[MACE-MPA-0 (machine-learned potential)] rhombohedral CaIn2GeO6 (R3), R3-type order, 80% pairs of dissimilar atoms: total energy with respect to the R-3 configuration with 40% unlike-atom pairs = -12.11 meV atom⁻¹
[PBEsol] orthorhombic FeIr2Co (Pmmn): calculated E_g = 0.0 eV
[HSE06+D3] triclinic C10H6S2 (P-1), at 1 GPa: average volume per atom = 11 Å3/atom; vs lab value: C10H6S2 (P-1) at ambient pressure: volume 11.80 Å³/atom (298 K, diffraction)
[MACE-MPA-0 (machine-learned potential)] trigonal Mg3HfRh8 (P3m1): average volume per atom = 16 Å3/atom
[HSE06] orthorhombic MgZn2SSe2 (Imm2): lattice constant a = 4.013 Å, b-axis length = 4.031 Å, cell parameter along the c axis = 17.09 Å, theoretical density = 4.146 g/cc, average nearest-neighbor distance = 2.438 Å
[PET-MAD-S 1.6 (machine-learned potential)] Cs2TiF2I4 (C2/m) (remark: without LO-TO splitting): highest Γ-point phonon frequency = 657 cm-1
[r2SCAN] monoclinic SnCd5S2Se4 (C2/m): theoretical density = 6.420 g/cc, average nearest-neighbor distance = 2.757 Å, lattice constant a = 17.41 Å, b-axis length = 4.026 Å, cell parameter along the c axis = 8.045 Å, ∠(a, c) of the conventional cell = 103.3 °
[M06-SX] orthorhombic La4In5Te13 (Pbam): calculated E_g = 0.0 eV
[PBEsol] Cd2Hg3Se2TeS2 (Pm), at 3 GPa: calculated E_g = 0.0 eV
[r2SCAN] orthorhombic Al3BP3Sb (Amm2): formation energy from the elements = -0.4 eV/atom
[PET-OMAD-S+D3(BJ) (machine-learned potential)] C6H7N3OS (P21/c), at 4 GPa (remark: doubtful: it relaxed to a cell whose proportions differ from the given one's by over 8%): average volume per atom = 8 Å3/atom; vs lab value: C6H7N3OS (P21/c) at ambient pressure: volume 10.88 Å³/atom (293 K, diffraction)
[PET-MAD-S 1.6 (machine-learned potential)] tetragonal CaLiGa3 (I-4m2): VRH shear modulus G = 35.20 GPa, E_Hill = 85.44 GPa, C11 = 88.95 GPa, C12 = 29.88 GPa, C13 = 28.73 GPa, C33 = 94.93 GPa
[r²SCAN+D3(BJ)] cubic Mg2GeO4 (Fd-3m), at 10 GPa: average volume per atom = 9 Å3/atom; vs lab value: Mg2GeO4 (Fd-3m) at ambient pressure: volume 10.01 Å³/atom (diffraction)
[PBEsol+D3(BJ)] triclinic C20H16Br2 (P-1): calculated E_g = 3.2 eV
[PBEsol+SOC] tetragonal MgMn2B2 (I4/mmm): density of states N(E) averaged over approximately E_F ± 0.2 eV = 0.648 states/eV per atom, highest spin magnetic moment among all atomic sites = 0.501 Bohr magnetons, largest absolute orbital contribution to an atom's magnetic moment = 0.009 Bohr magnetons
[PBEsol] hexagonal Mo3Rh2Ni (P-6m2): formation energy from the elements = 0.0 eV/atom
[MN12-L] orthorhombic Pt2Ag (Cmmm): density of states N(E) averaged over approximately E_F ± 0.4 eV = 0.875 states/eV per atom
[LDA] tetragonal CO2 (P4_2/mnm) (remark: doubtful: it includes the strain energy of another functional's geometry): relative energy vs. the Pnma polymorph = -6.68 meV atom⁻¹
[HSE06] tetragonal AgAlSiO4 (I-4): calculated minimum vertical band gap = 3.270 eV
[WC] trigonal Cd3BeSSe3 (P3m1): harmonic mean of the directional hole effective masses = 0.239 m_0
[HSE12s] PuPt3 (Pm-3m): calculated E_g = 0.0 eV; vs lab value: band gap 0 eV (AuCu3 type, metallic, no gap)
[r2SCAN] tetragonal LaAgO (P4/nmm): formation energy from the elements = -2.2 eV/atom
[PBEsol] orthorhombic CdTeO4 (Pmn2_1): average volume per atom = 15 Å3/atom
[WC] tetragonal ZrAgSn (I4/mmm): calculated E_g = 0.0 eV